PET-OMat-S (machine-learned potential) predicts that Hf2N3Nb [P-3m1, trigonal] has a cell volume per atom of 11.5 Å³/atom.
DFT (r2SCAN) predicts that TiNbN2 [R-3m] has an enthalpy of formation of -1.55 eV per atom.
PBE+rVV10L predicts that ordered SnSe0.5Te0.5 [Amm2, orthorhombic] (-1.5% biaxial strain in the (001) plane) has a calculated bandgap of 0.00 eV.
DFT (r2SCAN) predicts that O7RuSr3Zr [I4mm, tetragonal] has a magnetization M of 0.17 μB/atom.
mBJ predicts that Lu2MgS4 [Fd-3m, cubic] (started as I41/amd) has a calculated direct band gap of 3.245 eV.
DFT (PBEsol) gives SiSe2 [C2] (+1% biaxial strain in the (001) plane) a unit-cell edge length a of 8.788 Å, a lattice parameter b of 10.18 Å, a unit-cell parameter c of 8.486 Å, a calculated density of 3.307 g/cm³, an average nearest-neighbour interatomic distance of 2.297 Å and a shortest Si–neighbor distance in the first coordination shell of 2.275 Å. As measured, unstrained SiSe2 (Ibam) has a density of 3.65 g/cm³.
DFT (PBEsol) gives Ni2PAs [C2/m] a cell volume per atom of 13.0 Å³/atom.
DFT (PBEsol) predicts that ClHNa2 [R-3m, rhombohedral] (+2% biaxial strain in the (0001) plane) has a static dielectric constant of 9.7.
HSE06+D4 predicts that Li2S [Pn-3m] has a calculated direct band gap of 4.181 eV.
PET-OMat-S (machine-learned potential) predicts that CN3V4 [Pm-3m, cubic] (-1.2% uniaxial strain along [001]) has a strain-induced change in total energy of 2.241 meV/atom and an applied uniaxial stress (σ > 0 for tension) of -6.767 GPa.
DFT (PBE) predicts that trigonal Br9Cs3Sb2 [P-3m1, trigonal] (+1% uniaxial strain along [1-100]) has a unit-cell edge length a of 8.206 Å, a unit-cell parameter c of 9.927 Å, a calculated density of 3.930 g/cm³, an average nearest-neighbour interatomic distance of 3.043 Å, a maximum first-shell bond length around cesium of 4.155 Å and a mean ε_trans of -0.262 %. When unstrained Br9Cs3Sb2 (trigonal layered halide perovskite, P-3m1) is measured, a = 7.896, c = 9.699 Å (synchrotron powder XRD).
DFT (PBE) predicts that AuCuSi4Sn4 [C2, monoclinic] has a calculated density of 6.570 g/cm³, an average nearest-neighbour interatomic distance of 2.566 Å, a unit-cell edge length a of 6.225 Å, a lattice parameter b of 11.21 Å, a unit-cell parameter c of 6.141 Å and an angle between the a and c axes of the conventional cell of 90.13 degrees.
DFT (PBE) gives AlGa2InSb4 [P-4m2, tetragonal] (-1% biaxial strain in the (100) plane) a strain-induced change in total energy of 1.745 meV/atom and a mean in-plane stress σ_∥ (positive = tensile) of -0.894 GPa.
SevenNet-l3i5 (machine-learned potential) predicts that Pb3Si2Sn3 [P3m1, trigonal] has an enthalpy of formation of 0.28 eV per atom.
DFT (PBEsol) predicts that InO3Sc [R-3, rhombohedral] (on the lattice of InGaO3) (remark: without LO-TO splitting) has a highest optical phonon frequency at Γ of 699 1/cm.
DFT-LDA predicts that CaAl2Ge2 [P-3m1] (-0.8% uniaxial strain along [0001]) has an electronic density of states near the Fermi level (within about 0.2 eV) of 0.126 states/eV per atom, a strain-induced change in total energy of 0.349 meV/atom and an applied uniaxial stress (σ > 0 for tension) of -0.736 GPa.
PET-MAD-S 1.6 (machine-learned potential) predicts that In2N6ScY3 [Pmmm, orthorhombic] has an enthalpy of formation of -1.32 eV per atom.
DFT (PBE) gives BaAl2HfO6 [R32] (at 3 GPa) a cell volume per atom of 11.0 Å³/atom.
DFT (PBEsol) predicts that NiSi4Ti3 [Pm, monoclinic] (at 2.5 GPa) has a unit-cell edge length a of 4.930 Å, a lattice parameter b of 3.887 Å, a unit-cell parameter c of 5.797 Å, a calculated density of 4.841 g/cm³, an average nearest-neighbour interatomic distance of 2.422 Å and a shortest Si–neighbor distance in the first coordination shell of 2.274 Å.
DFT (PBE) predicts that V2S5 [I4/mmm] (at 1.5 GPa) has an electronic density of states near the Fermi level (within about 0.2 eV) of 0.648 states/eV per atom.
DFT-LDA gives CHfN4Zr4 [R-3m, rhombohedral] (+3% biaxial strain in the (11-20) plane) a calculated bandgap of 0.00 eV.
MACE-MPA-0 (machine-learned potential) predicts that ordered Sc0.6In0.4N [I4/mmm, tetragonal] has a G_H of 111.8 GPa, a Young's modulus (Voigt–Reuss–Hill average) of 275.2 GPa, a c11 of 348.9 GPa, a c12 of 65.66 GPa, a c13 of 111.7 GPa and a c33 of 261.7 GPa.
DFT-LDA gives AsGaInP [Pmm2, orthorhombic] (remark: without LO-TO splitting) a highest optical phonon frequency at Γ of 334 1/cm.
GW (G0W0@PBE) predicts that MoSeTe [P63mc, hexagonal] (+1.5% biaxial strain in the (0001) plane) has a calculated direct band gap of 1.444 eV.